{"compound": "Rh2Al2Sn", "space_group": "P-3m1", "method": "HSE", "V/N [Å3/atom]": 16.6}
{"compound": "BaIn4Bi2", "space_group": "C2/m", "method": "HSE", "remark": "doubtful: it includes the strain energy of another functional's geometry", "formation enthalpy [eV atom⁻¹]": -0.27}
{"compound": "Ga2 O11 Si4", "space_group": "P-1", "method": "vdW-DF2", "calculated smallest direct gap [eV]": 4.061}
{"compound": "Bi1 O3 Ru1", "space_group": "Pm-3m", "method": "r2SCAN+SOC", "net spin moment [μB/atom]": 0.25}
{"compound": "Cu2AlBSe4", "space_group": "I-4", "method": "PET-OMAD-S+D3(BJ) (machine-learned potential)", "formation enthalpy [eV atom⁻¹]": -0.30}
{"compound": "Co1 Pd2 Pt1 Te6", "space_group": "R-3", "system": "pressurized to 1 GPa", "method": "r²SCAN", "relative volume variation [%]": -1.342}
{"compound": "barium indate (Ba2In2O5)", "space_group": "Ima2", "system": "under biaxial strain of -1% in the (001) plane", "method": "GGA-PBEsol", "V/N [Å3/atom]": 16.7, "lab value": "unstrained Ba2In2O5 (Ima2): volume = 16.97 Å³/atom (diffraction)"}
{"compound": "HgMg4S5", "space_group": "I-4", "method": "HSE06+BSE", "median of the energy distribution of optical transitions [eV]": 6.078}